Computed values

DFT (PBEsol) predicts that VRu2IrO8 in Imm2, #44 (at 10 gigapascals) has a calculated band gap of 0.00 eV.
DFT (PBE) predicts that TaNb3C4 in Cmmm (+1% biaxial strain in the (001) plane) has a calculated band gap of 0.00 eV.
PBE0@PBE predicts that GaAlInN3 in P3m1, #156 has a calculated lowest direct band-gap energy E_dir of 3.859 eV.
DFT (LDA) predicts that FeCoPt2B4 in Pm, #6 (under biaxial strain of +1.6% in the (100) plane, other dimensions fixed) has an average nearest-neighbor distance of 1.957 angstrom, a shortest B–neighbor distance in the first coordination shell of 1.820 angstrom and a maximum first-shell bond length around boron of 2.260 angstrom.
PET-OMat-S (machine-learned potential) predicts that Sr2PdO3 in Immm, #71 (+3.6% (001) biaxial strain) (remark: without LO-TO splitting) has a highest optical phonon frequency at Γ of 539 cm-1.
MACE-MPA-0+D3(BJ) (machine-learned potential) gives InAlO3 in R3c, #161 (+0.5% (11-20) biaxial strain) a volume of 10.4 A^3/atom.
DFT (PBE) gives Zr4Mn2In5 in P2/m, #10 a net magnetic moment μ of 0.22 Bohr magnetons per atom.
PET-OMat-S (machine-learned potential) gives Sc3InN4 in Cmmm, #65 (-1.2% (001) biaxial strain) an energy difference ΔE with respect to the unstrained lattice of 4.450 meV/atom and an average in-plane normal stress (+ tensile, − compressive) of -5.040 GPa.
DFT (PBE) gives TiNbSe4 in Cmmm, #65 a N(EF) of 0.557 states/eV per atom.
DFT (r2SCAN) gives AuSn8Sb in C222 (at 2 GPa) an a of 6.436 angstrom, a b of 12.32 angstrom, a c of 6.704 angstrom, a mass density of 7.926 g cm⁻³, an average nearest-neighbor distance of 2.910 angstrom and a shortest Sb–neighbor distance in the first coordination shell of 3.109 angstrom.
CHGNet 0.3.0+D3(BJ) (machine-learned potential) predicts that δ-gallium selenide has a volume of 23.8 A^3/atom. Experimentally, it has a volume of 24.41 Å³/atom (diffraction).
DFT (PBE) gives Ge4Te3Se in R3m, #160 (remark: doubtful: it includes the strain energy of another functional's geometry) a formation energy from the elements of -0.11 eV per atom.
hybrid DFT (HSE06) predicts that a freestanding sheet of molybdenum ditelluride has an electron affinity χ of 3.51 eV.
rVV10 predicts that MgGe2Br6 in P-3m1, #164 has a volume of 29.0 A^3/atom.
DFT (r2SCAN) gives LiTaTeO6 in Imma, #74 a conduction-band effective mass of 0.64 m0.
rev-vdW-DF2 predicts that TiMo2ReTe8 in P-6m2, #187 (at 4 gigapascals) has a volume of 23.9 A^3/atom.